Q: What does DFT-LDA give for pyroxene CaZnGe2O6(001) (slab thickness = 5.2 Å)?
A: The E_vac − E_VBM is 6.64 eV.

Q: What does HSEsol give for NaCoF3 [Pnma] (remark: not the ground state)?
A: The magnetization M is 0.60 μ_B/atom.

Task: estimate the HSE06 hybrid DFT result for a neutral O monovacancy (site 2 of 3) in orthorhombic ordered Hf0.25Ti0.75O2 [Immm] (36 atoms per supercell, pure elements as reference) (remark: doubtful: it includes the strain energy of another functional's geometry).
Answer: E_f 5.48 eV

Task: estimate the r²SCAN+SOC result for Zn incorporated on the Ag sublattice in tetragonal Ag2 Al2 La1 [I4/mmm] (1 out of 10).
Answer: DOS near E_F (about ±0.4 eV) 0.540 states/eV per atom

Q: What does PET-OMAD-S (machine-learned potential) give for trigonal Hg1 S2 Sn1(11-20) [P-3m1] (slab thickness = 3.6 Å) (remark: doubtful)?
A: The surface formation energy is 0.21 J/m².

Task: estimate the PBE0 result for a neutral Te vacancy (site 1 of 7) in Mg2Hg5Te7 [Cm] (42-atom cell) (remark: doubtful: the result may have an error that comes from the set-up or the analysis).
Answer: calculated width of the largest electronic gap close to E_F 0.960 eV and calculated E_LUMO − E_HOMO 0.960 eV

Q: What does DFT (PBEsol) give for a neutral Mg monovacancy in cubic Fe4 Mg1 Mo1 [F-43m] (24 atoms per supercell, pure elements as reference) (remark: doubtful)?
A: The E_f is 2.38 eV.

Task: estimate the DFT (PBEsol) result for orthorhombic Ir2 La2 Ni1(100) [Immm] (slab thickness = 6.4 Å).
Answer: DOS near E_F (about ±0.2 eV) 1.064 states/eV per atom

Q: What does r²SCAN-L give for As incorporated on the Te sublattice in tetragonal S1 Sn1 Te1 [I41md] (1 out of 8)?
A: The DOS near E_F (about ±0.4 eV) is 0.323 states/eV per atom.

Q: What does BEEF-vdW give for monoclinic Au1 La1 O3 [P21/m] (remark: doubtful)?
A: The electron effective mass is 2.36 m_0.

Q: What does HSEsol give for monoclinic In3 Pt2 Rh2 Sc1 [Cm] (remark: doubtful: it includes the strain energy of another functional's geometry)?
A: The excess enthalpy over a mechanical mixture of R-3m ScRh4In3 and R-3m ScPt4In3 is -1.033 meV per atom.

Task: estimate the r²SCAN+D4 result for the neutral P self-interstitial in monoclinic Ga1 P1 Rb1 [C2/m] (36 atoms per supercell, pure elements as reference).
Answer: E_f 1.39 eV

Q: What does HSE06 hybrid DFT give for orthorhombic Al2 Mo1(001) [Cmcm] (slab thickness = 7.3 Å) (remark: doubtful: it includes the strain energy of another functional's geometry)?
A: The surface formation energy is 2.46 J/m².

Task: estimate the rev-vdW-DF2 result for Co incorporated on the Ru sublattice in tetragonal Ga3 Pt1 Ru2 [P4/mmm] (1 out of 8) (remark: doubtful: it includes the strain energy of another functional's geometry).
Answer: substitutional energy 0.12 eV

Q: What does MACE-MPA-0 (machine-learned potential) give for monoclinic caesium ozonide [P21/c]?
A: The volume is 23.3 Å3/atom.

Q: What does r2SCAN meta-GGA give for tetragonal Al4 Co5 W1 [P4/mmm]?
A: The formation energy from the elements is -0.39 eV per atom.

Q: What does MACE-MPA-0 (machine-learned potential) give for triclinic Cu6 Ni1 [P-1]?
A: The volume is 11.9 Å3/atom.

Task: estimate the r²SCAN+SOC result for monoclinic S2 Sc6 Se1 Te3(010) [C2/m] (slab thickness = 5.8 Å) (remark: doubtful: it includes the strain energy of another functional's geometry).
Answer: surface formation energy 0.95 J/m²

Q: What does DFT-LDA give for rhombohedral N1 Sn1 Ti2(11-20) [R3m] (slab thickness = 9.2 Å)?
A: The WF is 3.80 eV.

Q: What does DFT (PBEsol) give for a neutral He interstitial in LaBSiO5 stillwellite [P31] (24 atoms per supercell, pure elements as reference)?
A: The E_f is 0.92 eV.

Q: What does DFT (PBEsol) give for tetragonal Fe2 Ni3 Pt5(101) [P4/mmm] (slab thickness = 10.6 Å)?
A: The DOS near E_F (about ±0.2 eV) is 1.227 states/eV per atom, the spin polarization near the Fermi level is -45.21 % and the largest on-site spin moment is 3.051 μ_B.

Q: What does r2SCAN meta-GGA give for orthorhombic neptunium?
A: The cell parameter a is 6.584 angstrom, the cell length b is 4.631 angstrom, the c-axis length is 4.768 angstrom, the ρ_calc is 21.66 g/cm^3, the average nearest-neighbor distance is 2.448 angstrom and the smallest interatomic separation is 2.448 angstrom.
Measurements on Np (Pnma) find a = 6.663, b = 4.723, c = 4.887 Å (diffraction, on the paper's own axes) and a density of 20.2 g/cm³ (α, 293 K).

Task: estimate the r²SCAN+D3(BJ) result for triclinic Ag1 O21 Ti7 Zn6 [P1] (two solute atoms near each other).
Answer: calculated width of the largest electronic gap close to E_F 2.194 eV and calculated E_LUMO − E_HOMO 0.498 eV

Q: What does HSEsol give for a (10-10) slab of Ge1 Mn2 (approx. thickness 14 Å, Fe instead of the outermost Mn)?
A: The DOS near E_F (about ±0.2 eV) is 0.343 states/eV per atom, the spin polarization near the Fermi level is -23.25 % and the largest on-site spin moment is 3.750 μ_B.

Q: What does r²SCAN+D3(BJ) give for an isolated sheet of tetragonal Fe1 Mn1 S2 [P-4m2] (1L)?
A: The calculated band gap is 0.00 eV.

Q: What does HSE06 hybrid DFT give for monoclinic Mo2 Se1 Te7 W2 [Cm]?
A: The calculated band gap is 1.15 eV.

Task: estimate the DFT (PBEsol) result for orthorhombic B1 Co1 Ni2 [Cmcm].
Answer: cell parameter a 2.729 angstrom, cell length b 8.078 angstrom, c-axis length 6.582 angstrom, ρ_calc 8.567 g/cm^3, average nearest-neighbor distance 2.017 angstrom and smallest interatomic separation 2.014 angstrom

Q: What does MVS give for tetragonal Al1 Ba1 Mg1 Pt2(100) [I-4m2] (slab thickness = 6.4 Å)?
A: The WF is 3.45 eV.

Q: What does r2SCAN meta-GGA give for Ti incorporated on the Cd sublattice in zinc-blende cadmium(II) selenide (1 out of 16)?
A: The total spin moment m_s of the cell is 1.926 μ_B and the largest on-site spin moment is 1.528 μ_B.

Q: What does r2SCAN meta-GGA give for orthorhombic As1 Hg1 S3 Tl1 [Cmce]?
A: The formation energy from the elements is -0.32 eV per atom.

Q: What does DFT (PBEsol) give for a (001) slab of Al3 Ga2 Zr1 (around 12 Å in thickness, indices relative to the ordered structure's axes, outermost Al exchanged for In)?
A: The DOS near E_F (about ±0.2 eV) is 0.357 states/eV per atom.

Task: estimate the DFT (PBEsol) result for a neutral Ba vacancy in Ba2AuIn3Al4 [P-4m2] (30-atom cell).
Answer: DOS near E_F (about ±0.4 eV) 0.404 states/eV per atom